[DFT-PBE] WPt6Al6 in Cm: calculated energy band gap = 0.00 eV
[DFT-PBE] AuInS2 in P3m1: mean atomic volume = 26.4 Å³ per atom
[PET-MAD-S 1.6 (machine-learned potential)] Al₆Se₇ in No. 11: lowest zone-center optical phonon frequency (negative if imaginary) = -79.42 cm^-1
[DFT-PBEsol] CdZn3S2Se2 in Cmm2, +0.8% biaxial strain in the (100) plane: electron effective mass m* = 0.11 m_0
[DFT-PBE] Ge3Si3N8 in Pm: directionally averaged hole effective mass (harmonic mean) = 1.205 m_0
[MACE-MPA-0 (machine-learned potential)] ordered Sn₁.₅Ge₁.₅As₄ in No. 166: GH = 10.53 GPa, E_Hill = 29.62 GPa, c11 = 70.72 GPa, c12 = 46.87 GPa, c13 = 42.14 GPa, c33 = 74.06 GPa
[SevenNet-l3i5 (machine-learned potential)] L12 Ga₃Sc: longitudinal acoustic velocity (polycrystalline average) = 3.926 km s⁻¹, transverse sound velocity vt of the polycrystalline aggregate = 1.791 km s⁻¹, θD from the mean sound velocity = 231.4 K
[DFT-PBEsol] L11 CoPt in R-3m: mean atomic volume = 13.0 Å³ per atom [measured: CoPt (P4/mmm): volume 13.34 Å³/atom (diffraction)]
[DFT-r2SCAN] W₃Ti in No. 12, uniaxially strained by +2% along [010], zero transverse strain: mean density of states in a window of roughly ±0.2 eV centred on EF = 0.703 states/eV per atom, strain energy per atom = 6.854 meV per atom, axial stress under uniaxial loading (tensile positive) = 7.042 GPa
[DFT-PBEsol] GeBiSbTe4 in I-4m2 (remark: without LO-TO splitting): highest Γ-point phonon frequency = 110 cm^-1
[PET-OMat-S (machine-learned potential)] AlGa₂PSb₂ in No. 44: bulk elastic modulus = 53 GPa
[DFT-PBEsol] Ba2LaCu3O7 in Pmmm: unit-cell parameter a = 3.858 angstrom, b = 3.909 angstrom, unit cell dimension c = 11.67 angstrom, density ρ = 6.758 g/cm^3, average distance from each atom to its closest neighbor = 2.095 angstrom, d_min(La–first shell) = 2.485 angstrom [measured: a = 3.923, c = 11.782 Å (La-123 structure, X-ray diffraction, on the paper's own axes)]
[DFT-PBE] zinc-blende gallium nitride in No. 216, under 4.5 GPa pressure: unit-cell parameter a = 4.510 angstrom, density ρ = 6.061 g/cm^3, average distance from each atom to its closest neighbor = 1.953 angstrom, mean Ga-site bond distance (CN = 4) = 1.953 angstrom [measured: GaN (zincblende, F-43m) at ambient pressure: density 6.095 g/cm³; GaN (β, F-43m) at ambient pressure: a = 4.52 Å]
[DFT-r2SCAN] rhombohedral potassium niobate: calculated energy band gap = 3.05 eV
[revTPSS] AlBNAs in Pmm2, on the lattice of GaBNAs: calculated energy band gap = 0.00 eV
[PET-OMat-S (machine-learned potential)] MoSi in No. 65: mean atomic volume = 14.6 Å³ per atom
[AM05] cubic perovskite barium ruthenate in No. 221, [110]–[001] shear strain: +2.25%: net magnetic moment μ = 0.22 μ_B/atom [measured: unstrained BaRuO3 (3C cubic perovskite, Pm-3m): saturation moment per atom 0.16 μB]
[MACE-MPA-0 (machine-learned potential)] GeSi11 in P3m1: GH = 48.14 GPa, E_Hill = 121.4 GPa, c11 = 160.5 GPa, c12 = 53.27 GPa, c13 = 40.98 GPa, c33 = 171.5 GPa
[DFT-PBE] Cu₂Ru in No. 225: enthalpy of formation = 0.89 eV atom⁻¹
[CHGNet 0.3.0 (machine-learned potential)] titanium nitride: bulk elastic modulus = 252 GPa [measured: bulk modulus 282 GPa (powder, radial X-ray diffraction in a diamond-anvil cell at 54.7 degrees)]
[DFT-PBE] ordered W₀.₇₅Mo₀.₂₅O₃ in No. 75 (remark: doubtful): directionally averaged hole effective mass (harmonic mean) = 1.758 m_0
[DFT-r2SCAN] PtAgCuAl in Pmmm, -1% uniaxial strain along [010]: calculated energy band gap = 0.00 eV
[DFT-PBE] ZrAgSi2 in P4/nmm, +5.4% shear strain between [110] and [001]: mean density of states in a window of roughly ±0.2 eV centred on EF = 0.406 states/eV per atom, strain energy per atom = 11.75 meV per atom, shear stress σs = 3.984 GPa
[SevenNet-0 (machine-learned potential)] ordered Mg₀.₅Hg₀.₅Se₀.₂₅Te₀.₇₅ in No. 6: GH = 10.61 GPa, E_Hill = 29.03 GPa